First-principles data

Task: estimate the PBE result for a freestanding sheet of germanium(II) sulfide (strained -2.4% along both in-plane axes).
Answer: calculated band gap 1.4 eV

Q: What does PBE0@PBE give for CsRbBi₂F₈ (P2/m) (remark: doubtful: the k-points may have missed a band edge, or a crossing of bands)?
A: The calculated band gap is 6.9 eV.

Task: estimate the PBEsol result for LiNa2CuS2 (P-6m2).
Answer: calculated band gap 0.6 eV

Task: estimate the PBE+D3(BJ) result for wurtzite cadmium monosulfide (uniaxially strained by +2% along [112̄0]).
Answer: calculated band gap 1.1 eV
Measurements on unstrained CdS (P63mc) find a band gap of 2.4 eV (295 K).

Q: What does PBE give for MgGeN2 (R3m) (+1% biaxial strain in the (0001) plane) (remark: doubtful: the gap is so narrow that the bands may be crossed or inverted)?
A: The calculated band gap is 0.0 eV.
In experiments on MgGeN2 (Pna21), the band gap is 4.28 eV (film, optical transmittance).

Task: estimate the PBEsol result for In₄AlN₅ (C2/m).
Answer: calculated band gap 0.5 eV

Q: What does HSE06@PBE give for MgCdZnO₃ (P3m1)?
A: The calculated band gap is 1.6 eV.

Q: What does r²SCAN give for InGaAsSb (I4̄m2)?
A: The calculated band gap is 0.0 eV.